1. Th3B2C3 in P2/m, +2% uniaxial strain along [001]: r²SCAN average volume per atom 16.4 A^3/atom
2. Co2PdNiGe4 in Pm, -0.75% biaxial strain in the (001) plane: PBEsol average volume per atom 13.5 A^3/atom
3. MgZn3O4 in R3m, No. 160: PET-OMAD-S (machine-learned potential) average volume per atom 11.8 A^3/atom
4. TaSiC2 in P3m1, P3m1 order with 25% unlike pairs: PET-OMat-S (machine-learned potential) average volume per atom 12.4 A^3/atom
5. cubic perovskite KMgF3, -1.5% uniaxial strain along [110]: PBEsol average volume per atom 12.6 A^3/atom; vs measured: unstrained KMgF3 (Pm-3m): volume 12.70 Å³/atom (diffraction)
6. AuCuSn2 in P3m1, No. 156, -1.2% biaxial strain in the (0001) plane: PBEsol average volume per atom 20.0 A^3/atom
7. L12 PdCu3 in Pm-3m: PBE average volume per atom 13.0 A^3/atom; vs measured: volume 12.56 Å³/atom (diffraction)
8. Cu2AlGaO4 in P-3m1: rSCAN average volume per atom 10.5 A^3/atom
9. K2Fe2Ta4O13 in C2/m, No. 12: PBE+U average volume per atom 14.6 A^3/atom
10. WSnO4 in Pnna, +1% biaxial strain in the (100) plane: PET-OMAD-S (machine-learned potential) average volume per atom 13.8 A^3/atom; vs measured: unstrained WSnO4 (Pnna): volume 13.65 Å³/atom (diffraction)
11. InSe in I4/mcm, No. 140, -3% uniaxial strain along [001]: MACE-MPA-0 (machine-learned potential) average volume per atom 29.0 A^3/atom
12. schuetteite (Hg3SO6) in P3121, No. 152, +1.2% biaxial strain in the (0001) plane: r²SCAN+D3(BJ) average volume per atom 14.7 A^3/atom; vs measured: unstrained Hg3SO6 (P31): volume 14.37 Å³/atom (diffraction)
13. ZnC2Se2 in Pc, No. 7, at 6 GPa: PET-MAD-S 1.6 (machine-learned potential) average volume per atom 14.4 A^3/atom
14. GeSiC2 in P-6m2, No. 187, at 8 GPa: PBE+D3(BJ) average volume per atom 12.9 A^3/atom
15. TiCu in P-6m2, No. 187: MACE-MPA-0 (machine-learned potential) average volume per atom 14.5 A^3/atom; vs measured: TiCu (P4/mmm): volume 14.08 Å³/atom (diffraction)
16. HfMo2TiO8 in Pm, No. 6, at 8 GPa: r²SCAN average volume per atom 11.0 A^3/atom
17. cubic perovskite PbZrO3: PBE average volume per atom 14.7 A^3/atom; vs measured: PbZrO3 (Pbam): volume 14.27 Å³/atom (100 K, diffraction)
18. AuCu2Sn in Pmmn, No. 59: r²SCAN average volume per atom 15.7 A^3/atom
19. TaWO4 in Cmmm, No. 65: PBE average volume per atom 11.6 A^3/atom
20. HfZrTi2Se8 in P3m1, No. 156: rev-vdW-DF2 average volume per atom 23.2 A^3/atom
21. pyrite-type RuS2: PBEsol average volume per atom 14.5 A^3/atom; vs measured: volume 14.72 Å³/atom (diffraction)
22. Sr2Ag5Zn5 in P6mm, No. 183: PET-OMat-S (machine-learned potential) average volume per atom 20.8 A^3/atom
23. MnFePdNi5 in P4/mmm: MACE-MPA-0 (machine-learned potential) average volume per atom 12.0 A^3/atom
24. TiTa in R-3m: PET-MAD-S 1.6 (machine-learned potential) average volume per atom 18.1 A^3/atom
25. In2AlAs3 in Pm, No. 6, -2.4% uniaxial strain along [100]: PBEsol average volume per atom 26.0 A^3/atom
26. Ni3Ag3Sn2 in Pmm2, No. 25: PET-OMat-S (machine-learned potential) average volume per atom 16.1 A^3/atom
27. Ti4Mo4C5 in Cm, No. 8, +1% biaxial strain in the (010) plane: PET-OMAD-S (machine-learned potential) average volume per atom 11.9 A^3/atom
28. AlTaO4 in Cmmm, No. 65: r²SCAN average volume per atom 10.4 A^3/atom; vs measured: AlTaO4 (C2/m): volume 11.73 Å³/atom (diffraction)
29. TiSi2N4 in I-42d, No. 122: GFN1-xTB (tight binding) average volume per atom 10.3 A^3/atom
30. KScO2 in R-3m, No. 166: SevenNet-0 (machine-learned potential) average volume per atom 14.0 A^3/atom
31. Al2AsSb in P-4m2, No. 115: PBE+D3 average volume per atom 26.4 A^3/atom
32. AgMg2GaSe4 in Pmn21, +3.6% biaxial strain in the (010) plane: r²SCAN+D4 average volume per atom 26.1 A^3/atom